Task: estimate the r²SCAN+D3(BJ) result for C2H6N10O2 (P-1) (+2% biaxial strain in (001), no Poisson relaxation).
Answer: calculated direct band gap 3.681 eV

Task: estimate the DFT-PBEsol result for Cd3Hg2Zn3S8 (P3m1) (-1.5% uniaxial strain along [0001]).
Answer: calculated direct band gap 0.601 eV

Task: estimate the DFT (r2SCAN) result for B2GaAl2N5 (I-4m2).
Answer: calculated direct band gap 3.820 eV

Task: estimate the HSE06+D3(BJ) result for Ti2SnPtS8 (P2/m).
Answer: calculated direct band gap 1.262 eV

Task: estimate the DFT (LDA) result for antifluorite Mg2Ge (Fm-3m) (+2% biaxial strain in the (111) plane, other dimensions held) (remark: doubtful: the gap is so narrow that the bands may be crossed or inverted).
Answer: calculated direct band gap 0.603 eV
Measurements on unstrained Mg2Ge (antifluorite, Fm-3m) find a smallest direct gap of 1.64 eV (E0 transition at k = 0, tentative assignment, electroreflectance).

Q: What does HSE03 give for SbOI (P4/nmm)?
A: The calculated direct band gap is 2.233 eV and the median of the energy distribution of optical transitions is 4.962 eV.

Q: What does M06-SX give for tetradymite (Bi2Te2S) (+4.5% shear, axes [1-100] and [0001])?
A: The calculated direct band gap is 0.807 eV.
As measured, unstrained Bi2Te2S (R-3m) has a band gap of 0.22 eV (polycrystal, from the Seebeck coefficient against temperature).

Task: estimate the DFT-PBEsol result for Cd4Te3Se (P-43m) (+0.8% biaxial strain in the (001) plane).
Answer: calculated direct band gap 0.475 eV

Q: What does MS-B86bl give for Cd2Mg4Se3Te3 (P3m1)?
A: The calculated direct band gap is 1.084 eV.

Q: What does hybrid DFT (HSE06) give for Sn2P2O7 (P21/c) (on the lattice of Cu2P2O7)?
A: The calculated direct band gap is 3.452 eV.

Q: What does PBE0@PBE give for monoclinic AlNbO4 (C2/m) (uniaxially strained by +1.6% along [010], zero transverse strain)?
A: The calculated direct band gap is 6.439 eV.

Task: estimate the rVV10 result for C6H10Cl4N4Pt (P-1) (at 2 GPa).
Answer: calculated direct band gap 2.205 eV

Task: estimate the evGW@r²SCAN result for CdZrSi2O7 (C2).
Answer: calculated direct band gap 6.906 eV

Q: What does HSE12 give for Hf2Zr2S7Se (P3m1) (+2% uniaxial strain along [0001], other dimensions held)?
A: The calculated direct band gap is 2.141 eV.

Q: What does TASK give for SrHOCl (P3m1)?
A: The calculated direct band gap is 8.003 eV.

Q: What does r²SCAN50 give for SiC (P3m1) (+2% biaxial strain in (11-20), no Poisson relaxation)?
A: The calculated direct band gap is 6.500 eV.
Measurements on unstrained SiC (3C, F-43m) find a smallest direct gap of 6.0 eV (298 K).